{"compound": "Ti-Pd-Zn compound Ti2PdZn", "space_group": "No. 123", "system": "-2% isotropic strain within the (001) plane", "method": "DFT (PBEsol)", "density of states within about 0.2 eV of the Fermi energy [states/eV per atom]": 1.047, "⟨vF⟩ [10⁵ m/s]": 2.514, "E_strained − E_unstrained [meV/atom]": 3.934, "avg. in-plane stress (+ = tension) [GPa]": -1.992}
{"compound": "RuSeTe", "space_group": "Pmn21", "method": "DFT (PBE)", "E_f [eV per atom]": -0.34}
{"compound": "SnMg2GeO6", "space_group": "No. 146", "system": "-1% isotropic strain within the (11-20) plane", "method": "HSE06@PBE", "calculated energy band gap [eV]": 3.94}
{"compound": "CsCl-type CoBe", "method": "r2SCAN meta-GGA", "net magnetization [Bohr magnetons per atom]": 0.21}
{"compound": "Fe2In2CSe", "space_group": "No. 99", "system": "-1.6% isotropic strain within the (001) plane", "method": "DFT (PBEsol)", "out-of-plane strain normal to (001) [%]": 1.671}
{"compound": "NbVCN", "space_group": "No. 156", "method": "SCAN", "volume [Å^3/atom]": 9.8}
{"compound": "YSc2Ga2N5 (yttrium scandium gallium nitride)", "space_group": "No. 160", "system": "same cell size and shape as YSc2In2N5", "method": "DFT (PBE)", "hole effective mass mh* harmonically averaged over directions [m_0]": 0.635}
{"compound": "LiAgFeTe2 (lithium silver iron telluride)", "space_group": "No. 12", "system": "external pressure of 3 GPa", "method": "DFT (PBEsol)", "remark": "not the ground state", "volume [Å^3/atom]": 23.4}
{"compound": "CdB2HfO6", "space_group": "No. 148", "system": "+1.6% isotropic strain within the (0001) plane", "method": "HSE06@PBE", "calculated Eg^dir [eV]": 6.092}
{"compound": "ZrSi2O6", "space_group": "No. 21", "method": "PBE0", "calculated Eg^dir [eV]": 7.798}
{"compound": "Ca2LaFeO6", "space_group": "R-3", "system": "-3.6% biaxial strain in the (0001) plane", "method": "PET-OMat-S (machine-learned potential)", "E_strained − E_unstrained [meV/atom]": 30.10, "avg. in-plane stress (+ = tension) [GPa]": -10.14}
{"compound": "Hg3Zn3Se2Te4", "space_group": "No. 156", "method": "DFT-LDA", "remark": "doubtful: it includes the strain energy of another functional's geometry", "E_f [eV per atom]": -0.28}
{"compound": "FeSi-type ruthenium monosilicide", "space_group": "No. 198", "method": "AM05", "volume [Å^3/atom]": 12.9}
{"compound": "Hg2SSe", "space_group": "No. 115", "method": "PET-OMAD-S (machine-learned potential)", "E_f [eV per atom]": -0.19}
{"compound": "Hf2HF", "space_group": "No. 115", "system": "external pressure of 6 GPa", "method": "DFT (PBE)", "lattice parameter a [Å]": 3.206, "mass density [g/cm³]": 11.65}
{"compound": "Cd3ZnSeTe3", "space_group": "R3m", "method": "PET-OMat-S (machine-learned potential)", "volume [Å^3/atom]": 33.0}
{"compound": "TiSiO4", "space_group": "P2", "system": "-3% uniaxial strain along [001]", "method": "SevenNet-l3i5 (machine-learned potential)", "volume [Å^3/atom]": 16.5}
{"compound": "Al3GaO6 (aluminum gallium oxide)", "space_group": "No. 148", "system": "+2% isotropic strain within the (0001) plane", "method": "PET-MAD-S 1.6 (machine-learned potential)", "E_strained − E_unstrained [meV/atom]": 11.54, "avg. in-plane stress (+ = tension) [GPa]": 10.21}
{"compound": "Cs4MnAs2Cl12", "space_group": "R-3m", "system": "-0.75% uniaxial strain along [1-100]", "method": "DFT (PBEsol)", "net magnetization [Bohr magnetons per atom]": 0.26}
{"compound": "WC-type vanadium nitride", "method": "DFT (PBEsol)", "bulk modulus [GPa]": 363, "measured": "VN (Fm-3m): bulk modulus = 267.7 GPa (film, from elastic constants measured by line-focus acoustic microscopy)"}
{"compound": "WMoSe4 (tungsten molybdenum selenide)", "space_group": "No. 187", "system": "+2% isotropic strain within the (0001) plane", "method": "DFT-LDA", "hole effective mass mh* harmonically averaged over directions [m_0]": 0.778}
{"compound": "InSbPAs", "space_group": "No. 25", "method": "DFT (PBEsol)", "remark": "doubtful: it relaxed to a cell whose proportions differ from the given one's by over 8%", "density of states within about 0.2 eV of the Fermi energy [states/eV per atom]": 0.290, "⟨vF⟩ [10⁵ m/s]": 7.252}
{"compound": "Ge3BiGaTe6", "space_group": "No. 160", "system": "+2.4% isotropic strain within the (0001) plane", "method": "rev-vdW-DF2", "lattice parameter a [Å]": 4.296, "cell parameter along the c axis [Å]": 60.58, "mass density [g/cm³]": 6.492, "average nearest-neighbor distance [Å]": 2.920, "shortest bond length from Ge to its first coordination sphere [Å]": 2.852, "distance from Ge to its farthest first-shell neighbor [Å]": 3.170}
{"compound": "Ba2ZrTiO6 (barium zirconium titanium oxide)", "space_group": "No. 225", "method": "r2SCAN meta-GGA", "E_f [eV per atom]": -3.51}
{"compound": "Na2Hf3Cl8 (sodium hafnium chloride)", "space_group": "No. 160", "system": "+1.5% isotropic strain within the (11-20) plane", "method": "r2SCAN meta-GGA", "volume [Å^3/atom]": 23.4}
{"compound": "AsSbSeTe2", "space_group": "No. 160", "method": "r²SCAN0", "remark": "doubtful: the step to a band edge, which was taken from another method's bands, may not hold here", "calculated Eg^dir [eV]": 0.823}
{"compound": "GaSbTe3", "space_group": "No. 9", "method": "SevenNet-l3i5 (machine-learned potential)", "bulk modulus [GPa]": 13}
{"compound": "Li4Cl3Br", "space_group": "No. 65", "method": "DFT-LDA", "me* [m_0]": 0.44}
{"compound": "cobalt aluminide", "space_group": "No. 166", "method": "DFT (PBEsol)", "net magnetization [Bohr magnetons per atom]": 0.30}
{"compound": "calcite-type scandium borate", "space_group": "No. 167", "method": "vdW-DF-cx", "hole effective mass mh* harmonically averaged over directions [m_0]": 1.721}
{"compound": "hexagonal close-packed osmium", "system": "ε_[11-20] = -2%, uniaxial", "method": "DFT-LDA", "calculated energy band gap [eV]": 0.00, "measured": "unstrained Os (P63/mmc): band gap = 0 eV (a metal, no gap)"}
{"compound": "BaTiO3", "space_group": "Amm2", "system": "-1.2% biaxial strain in the (100) plane", "method": "SevenNet-l3i5 (machine-learned potential)", "volume [Å^3/atom]": 13.4, "measured": "unstrained BaTiO3 (Amm2): volume = 12.87 Å³/atom (diffraction)"}